DFT results

Formula & Symmetry & Method & V/N [A^3/atom] & experiment \\
\hline
GeS$_{3}$Sn & P2$_{1}$/c & r²SCAN+rVV10 & 24.5 & volume = 24.47 Å³/atom (diffraction) \\
NaAg4Ga2 & P42/mnm & DFT (r2SCAN) & 19.2 & - \\
HgS$_{2}$Sc$_{4}$ & Cmcm & DFT (r2SCAN) & 20.2 & - \\
C$_{2}$NbTi & R-3m & DFT (r2SCAN) & 10.7 & - \\
ordered MgGe$_{0.5}$Si$_{0.5}$N$_{2}$ & Pmn2$_{1}$ & r²SCAN+rVV10 & 11.1 & - \\
SrLaMnNbO6 & P21 & DFT (r2SCAN) & 13.2 & - \\
BPt$_{3}$Zn & R-3m & DFT (r2SCAN) & 14.2 & - \\
ClHOSn & P-1 & r²SCAN+rVV10 & 17.6 & - \\
LaRhZr & P4/nmm & r²SCAN+D4 & 24.5 & - \\
Be$_{3}$O$_{4}$Sr & P-62c & r²SCANh & 10.1 & volume = 10.21 Å³/atom (diffraction) \\
In4As3P & P-43m & r²SCAN+rVV10 & 27.4 & - \\
In$_{5}$Te$_{3}$ & Cmcm & r²SCAN+rVV10 & 29.6 & - \\
Hf$_{3}$Sc & P6$_{3}$/mmc & DFT (r2SCAN) & 22.6 & - \\
CdInPSe & R3m & DFT (r2SCAN) & 27.2 & - \\
HfO$_{12}$Si$_{4}$Sn & C2/c & DFT (r2SCAN) & 12.8 & - \\
Cu$_{2}$HgIn$_{2}$S$_{5}$ & Cm & DFT (r2SCAN) & 22.1 & - \\